DFT results

| compound | symmetry | case | functional | remark | cell volume per atom [A^3/atom] | experiment |
|---|---|---|---|---|---|---|
| BaPbGe2O6 | P4/mmm | - | SCAN | - | 11.7 | - |
| trigonal tellurium | - | +3.6% [0001] uniaxial strain | PBE | - | 35.1 | unstrained Te (P3121): volume 33.94 Å³/atom (diffraction) |
| HgSnBi2 | R3m | - | PET-OMat-S (machine-learned potential) | - | 40.6 | - |
| Sr4MoCr3O12 | P4/mmm | - | PBE+U | - | 12.2 | - |
| Mg3Sb2 | P-3m1 | +1% biaxial strain in the (11-20) plane | PBEsol+D3(BJ) | - | 25.3 | unstrained Mg3Sb2 (P-3m1): volume 26.18 Å³/atom (diffraction) |
| CaMgGe2Si2 | R3m | -3% [1-100] uniaxial strain | PET-MAD-S 1.6 (machine-learned potential) | - | 21.0 | - |
| tin | Imma | -3% equibiaxial strain in (001) | PBE | - | 27.8 | unstrained Sn (I41/amd): volume 27.05 Å³/atom (diffraction) |
| TaSnS4 | Cmmm | at 3 GPa | SevenNet-0 (machine-learned potential) | - | 22.3 | - |
| HZO | P-421m | - | SevenNet-0 (machine-learned potential) | - | 13.0 | - |
| Co2Ni | P-3m1 | - | r2SCAN | - | 10.6 | - |
| HfZr3S8 | I-42m | - | PBE | - | 20.9 | - |
| Ti8Si5Ge3 | Pm | +1% [010] uniaxial strain | PBE | - | 15.6 | - |
| rocksalt rubidium bromide | - | - | PBE | - | 43.2 | volume 40.65 Å³/atom (diffraction) |
| Cr4ZnSiC2 | P-6m2 | - | SevenNet-l3i5 (machine-learned potential) | - | 10.9 | - |
| Hf2AlTiC4 | Pmmm | +0.5% uniaxial strain along [100] | PET-OMAD-S (machine-learned potential) | - | 11.3 | - |
| LiNbSe3 | C2 | - | PBE | - | 22.7 | - |
| AlIn2GaO6 | R3 | - | PBE+D3(BJ) | - | 11.1 | - |
| HgZn3S2Te2 | P3m1 | -3% equibiaxial strain in (0001) | PET-MAD-S 1.6 (machine-learned potential) | - | 24.6 | - |
| InB3P4 | P-43m | +0.8% [111] uniaxial strain | GFN1-xTB (tight binding) | - | 15.6 | - |
| α-quartz germania | - | - | PBEsol | - | 13.6 | volume 13.54 Å³/atom (298 K, diffraction) |
| NbWP2Cl2 | P-6m2 | - | PBE+D3(BJ) | - | 17.2 | - |
| MgHg2ZnO4 | Pmmm | - | r2SCAN | - | 12.5 | - |
| ZrGeO4 | I-4m2 | +1.5% biaxial strain in the (110) plane | LDA | - | 12.3 | unstrained ZrGeO4 (I41/a): volume 10.41 Å³/atom (diffraction) |
| Sn3Ge | P-4m2 | -2.4% equibiaxial strain in (001) | PBE | - | 32.5 | - |
| SiGe | P63/mmc | - | r2SCAN | - | 17.8 | - |
| rocksalt potassium chloride | Fm-3m | - | PET-OMAD-S (machine-learned potential) | - | 30.4 | volume 31.08 Å³/atom (298 K, diffraction) |
| Zn2SSe | P3m1 | -1% [11-20] uniaxial strain | SevenNet-0 (machine-learned potential) | - | 21.8 | - |
| marcasite-type osmium diphosphide | Pnnm | - | PBEsol | - | 14.6 | volume 14.45 Å³/atom (120 K, diffraction) |
| selenium | P3121 | - | PBEsol+D4 | - | 22.9 | volume 27.26 Å³/atom (diffraction) |
| AlB2As3 | P3m1 | -0.8% equibiaxial strain in (0001) | LDA | - | 16.2 | - |
| alpha-cristobalite silica | P43212 | - | PBEsol | doubtful | 14.6 | volume 14.35 Å³/atom (diffraction) |
| Pb2SnTiO6 | Fm-3m | under 1.5 GPa | PBEsol | - | 12.7 | - |